DFT results

In the lab, DyFeO3 (Pnma) shows a band gap of 2.1 eV (nanostructure).
Q: What does HSEsol give for DyFeO3 in Pnma (remark: 4f levels left out)?
A: The theoretical band gap is 3.52 eV.

Experimentally, AgTe (Pnma) has a band gap of 0.73 eV (orthorhombic).
Task: estimate the revPBE result for empressite (AgTe) (remark: it relaxed far from the starting structure).
Answer: theoretical band gap 0.39 eV

Experiment gives CsPb2Br5 (I4/mcm) an optical gap of 3.26 eV (tetragonal, powder, UV-visible absorption spectroscopy).
Task: estimate the G₀W₀@HSE06 result for tetragonal CsPb2Br5 (structure relaxed with r2SCAN+rVV10).
Answer: theoretical band gap 4.99 eV

Task: estimate the r²SCAN result for orthorhombic dicalcium germanide.
Answer: theoretical band gap 0.60 eV

Task: estimate the G₀W₀@r2SCAN result for magnesium gallium sulfide (MgGa2S4) in C2/c, monoclinic (at the r2SCAN geometry).
Answer: theoretical band gap 3.83 eV

Task: estimate the AM05 result for Cs2PdSe8 in I41/acd.
Answer: theoretical band gap 1.29 eV

Q: What does HSE give for rock-salt chromium(III) nitride (at the r2SCAN geometry)?
A: The theoretical band gap is 1.47 eV.

Measurements on Tl6SeI4 (P4/mnc) find a band gap of 1.86 eV.
Task: estimate the HSE result for thallium selenide iodide (Tl6SeI4) in P4/mnc, tetragonal (structure relaxed with r2SCAN+rVV10).
Answer: theoretical band gap 1.91 eV